Calculated properties

L12 NbRh3 | DFT-LDA (remark: doubtful: it includes the strain energy of another functional's geometry) | formation energy from the elements: -0.5 eV/atom
Ba2HfSe4 (P21/m), Ta substituting for Hf, 1 in 4 | PET-OMat-S (machine-learned potential) | substitutional energy: 1.9 eV
tin(II) monofluorophosphate (P21/c), atomically thin sheet, 2 ML | HSE | computed band gap Eg: 4.7 eV
InAlSe2 (Cc), (010) surface, 13.0 Å film | GGA-PBEsol | ionization potential: 4.9 eV
Pd4AuCu (P4/mmm) | MGGAC | DOS within ~0.2 eV of EF: 1.137 states/eV per atom
rubidium sodium molybdenum oxide Rb3NaMo2O8 (P-3m1), Ta substitutional on Mo, 1 of 6 replaced | r²SCAN | substitutional energy: 0.8 eV
LaPd2Au (Pmma), Sr substituting for La, 1 in 8 | r²SCAN | unit-cell parameter a: 5.414 Å | lattice parameter b: 4.369 Å | cell parameter along the c axis: 6.982 Å | doped-site bond distance d_avg, averaged over the 13 nearest neighbours: 3.308 Å | ΔV_atom/V_atom: 0.264 %
GeBi4STe6 (P-3m1), Sb substituting for Bi (next to 6 Te), 1 in 12 | rVV10 | substitutional energy: 0.2 eV
layered perovskite distrontium ruthenate (I4/mmm), Na substitutional on Sr, 1 of 10 replaced | r²SCAN | substitutional energy: 3.2 eV
kesterite CZGS | HSE | unit-cell parameter a: 5.356 Å | cell parameter along the c axis: 10.56 Å; vs observed: a = 5.342, c = 10.51 Å (X-ray diffraction)
RhAuCu4 intermetallic (F-43m), neutral Rh vacancy, 24-atom host supercell, chemical potentials taken from the elemental phases | MACE-MPA-0 (machine-learned potential) | defect formation energy: 0.7 eV
BaZn5 intermetallic (Cmcm), La substitutional on Ba, 1 of 4 replaced | SevenNet-l3i5 (machine-learned potential) | substitutional energy: -0.3 eV